First-principles data

Stillinger-Weber (force field) run on ordered CdTe₀.₇₅S₀.₂₅ [P4̄3m, #215] finished: incompressibility = 46 GPa
PET-MAD-S 1.6 (machine-learned potential) run on ordered Sn₀.₅Ge₀.₃Si₀.₂ [Cm, #8] finished: incompressibility = 53 GPa
Stillinger-Weber (force field) run on Cd₃ZnTe₂Se₂ [Cmm2, #35] finished: incompressibility = 52 GPa
PET-MAD-S 1.6 (machine-learned potential) run on Ti2TaNbRu4 [P4/mmm] finished: incompressibility = 163 GPa
MACE-MPA-0 (machine-learned potential) run on Hf₂InTlO₆ [Amm2, #38] finished: incompressibility = 49 GPa
DFT (PBE) run on TiHfSr₂O₆ [Fm3̄m, #225] finished: incompressibility = 166 GPa
PBE+D3(BJ) run on Bi₂S₃ (bismuth(III) sulfide) [C2/m, #12] finished: incompressibility = 37 GPa; vs expt.: Bi2S3 (Pnma): bulk modulus = 38.9 GPa (powder, pressure-volume equation of state)
PET-MAD-S 1.6 (machine-learned potential) run on PdAsBr [P2₁2₁2₁, #19] finished: incompressibility = 50 GPa
PET-OMat-S (machine-learned potential) run on NiFe₂Ru [P4/mmm, #123] (remark: doubtful: it relaxed to a cell whose proportions differ from the given one's by over 8%) finished: incompressibility = 163 GPa
PET-OMAD-S (machine-learned potential) run on AlGa₂PAs₂ [I4̄m2, #119] finished: incompressibility = 69 GPa
PW91 run on Na₄H₃F [Pm3̄m, #221] finished: incompressibility = 28 GPa
PET-OMat-S (machine-learned potential) run on Ru₄NbTaSc₂Si₄ [Pm, #6] finished: incompressibility = 190 GPa
PET-MAD-S 1.6 (machine-learned potential) run on Al₄PAs₂Sb [P3m1, #156] finished: incompressibility = 66 GPa
PET-OMat-S (machine-learned potential) run on PtNi₂Ti₂Si [P2₁/m, #11] finished: incompressibility = 170 GPa
MACE-MPA-0 (machine-learned potential) run on Al₃AsSb₂ [P3m1, #156] finished: incompressibility = 57 GPa
DFT (PBE) run on KLuF₄ (potassium lutetium tetrafluoride) [R3̄m, #166] finished: incompressibility = 53 GPa
DFT-LDA run on zinc-blende SiGe [F-43m] finished: incompressibility = 86 GPa
PET-OMAD-S+D3(BJ) (machine-learned potential) run on BiLi₉Sb₂ [Immm, #71] finished: incompressibility = 37 GPa
PET-OMat-S (machine-learned potential) run on TaHfC₂ [Cm, #8] finished: incompressibility = 270 GPa
PBE+D3(BJ) run on ordered GaTe₀.₅Se₀.₅ [P6̄m2, #187] finished: incompressibility = 29 GPa
MACE-MPA-0 (machine-learned potential) run on Y3Sb2P [Immm] finished: incompressibility = 67 GPa
DFT (PBEsol) run on TiW₂HfO₈ [Cmmm, #65] finished: incompressibility = 263 GPa
PET-OMat-S (machine-learned potential) run on CoFeCeP₂ [I4̄m2, #119] finished: incompressibility = 111 GPa
SevenNet-0 (machine-learned potential) run on ordered Ta₀.₂₅Nb₀.₇₅N [C2, #5] finished: incompressibility = 318 GPa